DFT results

DFT (LDA) run on TiMoAl6 (P4/mmm), -1% uniaxial strain along [001] finished: density of states at the Fermi level = 0.365 states/eV per atom, uniaxial stress, positive in tension = -2.726 GPa
DFT (r2SCAN) run on GaSc3O6 (R3), -0.5% biaxial strain in the (0001) plane finished: volume = 11.2 Å³ per atom
DFT (PBE) run on Pb2ZrTiO6 (lead zirconate titanate 50/50) (P4mm) (remark: doubtful: it includes the strain energy of another functional's geometry) finished: formation energy = -2.38 eV per atom
PBE+D4 run on Ga4Al4As7Sb (Pm), ε = -3% along [001], all other strain components zero finished: hole mass (harmonic mean over directions) = 0.165 m_e
DFT (PBEsol) run on HfRuTiN3 (Imm2), constrained to the HfZrTiN3 lattice finished: density of states within about 0.2 eV of the Fermi level = 0.309 states/eV per atom
DFT (PBEsol) run on Sr2TiSnO6 (I4/m) (remark: doubtful) finished: hole mass (harmonic mean over directions) = 1.769 m_e
PW91 run on SiO2 (silicon dioxide) (P1) finished: volume = 17.4 Å³ per atom [measured: volume 14.74 Å³/atom (diffraction)]
DFT (PBEsol) run on TiCr2NbO8 (Cmmm), constrained to the TiRu2NbO8 lattice finished: net magnetic moment = 0.42 μB per atom
DFT (LDA) run on ReRh (P4/mmm), +1% uniaxial deformation along [110] finished: density of states within about 0.2 eV of the Fermi level = 0.979 states/eV per atom, mean Fermi velocity = 5.003 10⁵ m/s
DFT (LDA) run on Pt3PdGeSi3 (Pm), +2% uniaxial strain along [100] finished: density of states within about 0.2 eV of the Fermi level = 0.238 states/eV per atom, energy relative to the unstrained cell = 2.716 meV/atom, uniaxial stress, positive in tension = 3.145 GPa
DFT (PBE) run on MgV4Ru (I4/mcm) finished: formation energy = 0.44 eV per atom
DFT (PBE) run on CdZn2Se3 (P63mc) finished: volume = 25.8 Å³ per atom